DFT-PBEsol predicts that FePt5 [Cmmm] has an average DOS within approximately ±0.2 eV of the Fermi level of 0.983 states/eV per atom, a spin polarisation of the electronic states near the Fermi level of -16.85 %, a GH of 95.00 GPa, a Young's modulus (Voigt–Reuss–Hill average) of 254.9 GPa, a maximum spin magnetic moment on a single atom of 3.267 μ_B and an isotropic Poisson ratio (VRH) of 0.341.
r²SCAN+SOC predicts that Al2C3N6 [R-3c] has an E_f of -0.56 eV atom⁻¹.
DFT-r2SCAN predicts that NaPt2Te3 [R-3m] has a hole effective mass (harmonic mean over directions) of 0.427 mₑ.
MACE-MPA-0 (machine-learned potential) predicts that Pd2Cu3 [C2/m] has a frequency of the lowest Γ-point optical mode (negative values denote imaginary frequencies) of 119.1 cm-1.
PET-OMat-S (machine-learned potential) predicts that Cd2InAl3O8 [R-3m] has an elastic constant C44 of 55.01 GPa, an isotropic Poisson ratio (VRH) of 0.310, a longitudinal sound speed in the polycrystalline material of 6.550 km/s, an aggregate shear-wave velocity VS of 3.435 km/s and a Debye temperature from elastic constants of 504.4 K.
PET-OMat-S (machine-learned potential) gives Mg2La3Ag [P4/mmm] an E_f of -0.16 eV atom⁻¹.
rVV10 predicts that HgSnS2 [P63mc] has a hole effective mass (harmonic mean over directions) of 1.139 mₑ, a GH of 7.72 GPa, a Young's modulus (Voigt–Reuss–Hill average) of 21.46 GPa, an elastic constant C11 of 40.43 GPa and an elastic constant C12 of 29.63 GPa.
DFT-r2SCAN gives KBaSeI [P4/mmm] (remark: doubtful) a hole effective mass (harmonic mean over directions) of 0.599 mₑ.
r²SCAN+D4 predicts that Mg2C (dimagnesium carbide) [Fm-3m] (-1.5% biaxial strain in the (001) plane) has a total (electronic + ionic) dielectric constant of 14.1.
DFT-r2SCAN predicts that FeCu4S4 [I-42m] (+2% uniaxial strain along [001]) has a volume of 16.7 Å³ per atom.
SevenNet-0 (machine-learned potential) gives LaCo2As2 [Fmmm] a volume of 17.4 Å³ per atom. In experiments on LaCo2As2 (I4/mmm), the volume is 17.21 Å³/atom (298 K, diffraction).
PBEsol+D3(BJ) predicts that Al3GaSb2Bi2 [Fmm2] (-2% uniaxial strain along [010]) has a strain energy of 2.853 meV per atom and a uniaxial stress (tension positive) of -1.522 GPa.
mBJ predicts that Ga2SSe2 [Imm2] has a conduction-band effective mass of 0.26 mₑ.
TM gives NiAl5 [I4/mcm] a volume of 15.2 Å³ per atom.
DFT-PBEsol gives Li3UO4 [I4/mmm] a frequency of the lowest Γ-point optical mode (negative values denote imaginary frequencies) of 172.3 cm-1.
PET-OMAD-S (machine-learned potential) gives Cu3Sn [P63/mmc] (+0.75% shear strain between [1-100] and [11-20]) a frequency of the lowest Γ-point optical mode (negative values denote imaginary frequencies) of 53.82 cm-1.